{"formula": "hexagonal Pd3Ni3Ge2Si", "sg": "P-62m", "case": "(10-10) surface plane, 21.5 Å thick film", "xc": "GGA-PBEsol", "calculated band-gap energy [eV]": 0.0}
{"formula": "Na2LiAu3", "sg": "P63/mmc", "xc": "GAM", "density of states N(E) averaged over approximately EF ± 0.4 eV [states/eV per atom]": 0.286}
{"formula": "orthorhombic AgAl", "sg": "Pmmn", "case": "(001) surface plane, 18.9 Å thick film", "xc": "r²SCAN", "mean distance to the closest neighbouring atom [Å]": 2.707, "film thickness measured between the outermost atomic centers [Å]": 17.80, "closest atom–atom distance [Å]": 2.632}
{"formula": "Be3CdZn3S7", "sg": "R3m", "case": "neutral Li interstitial, 42-atom cell, from the pure elements", "xc": "BEEF-vdW", "remark": "doubtful: it includes the strain energy of another functional's geometry", "formation energy E_f [eV]": 0.6}
{"formula": "trigonal Pt5S5Se4Te", "sg": "P3m1", "xc": "r2SCAN+D3(BJ)-ATM", "density of states N(E) averaged over approximately EF ± 0.4 eV [states/eV per atom]": 0.214}
{"formula": "tetragonal La6Sn3N2", "sg": "I4/mmm", "xc": "r²SCAN", "lattice parameter a [Å]": 4.993, "unit-cell parameter c [Å]": 26.42, "crystal density [g/cm^3]": 6.140, "mean distance to the closest neighbouring atom [Å]": 2.710, "⟨dNN⟩ for La [Å]": 2.484}
{"formula": "2Ha-TaSe2", "case": "iodine replacing selenium, 1/16 substitution", "xc": "rVV10", "density of states N(E) averaged over approximately EF ± 0.4 eV [states/eV per atom]": 0.579}
{"formula": "tetragonal Ir3Ge", "sg": "I4/mcm", "xc": "TM", "density of states N(E) averaged over approximately EF ± 0.2 eV [states/eV per atom]": 0.585}
{"formula": "rhombohedral Co2Pt3Ni2", "sg": "R3m", "case": "gold replacing platinum (next to 3 Ni and 9 Pt), with 16.7% gold", "xc": "PBEsol+DMFT", "largest paramagnetic-state d-shell local moment at long times [μB]": 1.556, "largest instantaneous d-shell magnetic moment [μB]": 1.883}
{"formula": "orthorhombic Zr3GaO", "sg": "Cmcm", "xc": "GGA-PBEsol", "density of states N(E) averaged over approximately EF ± 0.4 eV [states/eV per atom]": 0.564}
{"formula": "tetragonal V2MoMn", "sg": "P4/mmm", "case": "iron replacing manganese, 1/8 substitution", "xc": "r²SCAN", "lattice parameter a [Å]": 4.185, "unit-cell parameter c [Å]": 2.973, "average nearest-neighbor distance at the 8-coordinate dopant site [Å]": 2.574, "change in average atomic volume [%]": -0.076}
{"formula": "tetragonal Ta3W2Mo", "sg": "P4/mmm", "xc": "MACE-MPA-0 (machine-learned potential)", "cell volume per atom [Å³ per atom]": 17}
{"formula": "Sc3NiAu2", "sg": "P-3m1", "xc": "GGA-PBEsol", "lowest optical-branch frequency at the BZ center (negative for an imaginary mode) [cm-1]": 20.86}
{"formula": "monoclinic Ta2VO6", "sg": "C2/m", "case": "(010) surface plane, 7.4 Å thick film", "xc": "HSE", "remark": "doubtful: two programs disagree under PBEsol", "magnetic moment per atom [μ_B/atom]": 0.3}
{"formula": "monoclinic InAl7N8", "sg": "Cm", "case": "neutral vacant aluminum site (site 3 of 5), pure-element reservoirs, 32-atom supercell", "xc": "r2SCAN+rVV10", "remark": "doubtful: it includes the strain energy of another functional's geometry", "formation energy E_f [eV]": 9.1}
{"formula": "In8N3As5", "sg": "I-4m2", "case": "neutral As vacancy (site 1 of 2), 32-atom cell", "xc": "HSEsol", "density of states N(E) averaged over approximately EF ± 0.4 eV [states/eV per atom]": 0.103}
{"formula": "rhombohedral Cd3InAlO6", "sg": "R3m", "case": "neutral vacant oxygen site (site 3 of 6), pure-element reservoirs, 33-atom supercell", "xc": "AM05", "remark": "doubtful: it includes the strain energy of another functional's geometry", "formation energy E_f [eV]": 2.4}
{"formula": "Sr3InO", "sg": "P63/mmc", "case": "(11-20) surface, 10.9 Å film", "xc": "GGA-PBEsol", "calculated band-gap energy [eV]": 0.0}
{"formula": "tetragonal YTaO4", "sg": "I41md", "xc": "MACE-MPA-0 (machine-learned potential)", "formation energy from the elements [eV atom⁻¹]": -3.3, "lab value": "YTaO4 (M' monoclinic, P2/c): formation enthalpy -2067 kJ/mol (powder, 298 K, oxide melt solution calorimetry with literature oxide enthalpies)"}
{"formula": "monoclinic MgV2Cl6", "sg": "C2/m", "xc": "rVV10", "remark": "not the ground state; without LO-TO splitting", "top zone-centre optical mode [cm-1]": 312}
{"formula": "monoclinic CsTiO6I", "sg": "C2", "xc": "r²SCAN", "cell volume per atom [Å³ per atom]": 18}
{"formula": "Ni2InGa2", "case": "(10-10)-oriented film, approximately 11 Å thick, indexed in the unit cell of the ordered structure", "xc": "LDA", "density of states N(E) averaged over approximately EF ± 0.2 eV [states/eV per atom]": 0.462}
{"formula": "tetragonal LiGaS2", "sg": "I-42d", "xc": "HSE", "lattice parameter a [Å]": 5.566, "unit-cell parameter c [Å]": 10.31, "crystal density [g/cm^3]": 2.928, "average distance from S to its 4 nearest neighbors [Å]": 2.354, "lab value": "LiGaS2 (Pna21): density 2.94 g/cm³ (calculated X-ray density)"}
{"formula": "MgAs2", "case": "(001)-oriented film, ca. 8 Å thick, outermost arsenic exchanged for antimony", "xc": "HISS", "ionisation energy [eV]": 4.9}